When IrGa$_2$ (space group Immm) is calculated with r2SCAN+SOC, the formation energy from the elements is -0.36 eV/atom.
We ran HSE06 on reidite (zirconium silicate) (space group I4$_1$/a) (+0.8% isotropic strain within the (001) plane) and found that its cell volume per atom is 9.9 A^3/atom. In experiments on unstrained ZrSiO4 (I41/a), the volume is 9.81 Å³/atom (diffraction).
We ran HSE06 on CaInVF$_6$ (space group P312) and found that its cell volume per atom is 18.4 A^3/atom.
We ran HSEsol on PbCdSe$_2$ (space group P4/nmm) and found that its computed direct band gap is 1.227 eV and its hole effective mass m$_h$* harmonically averaged over directions is 0.243 m_e.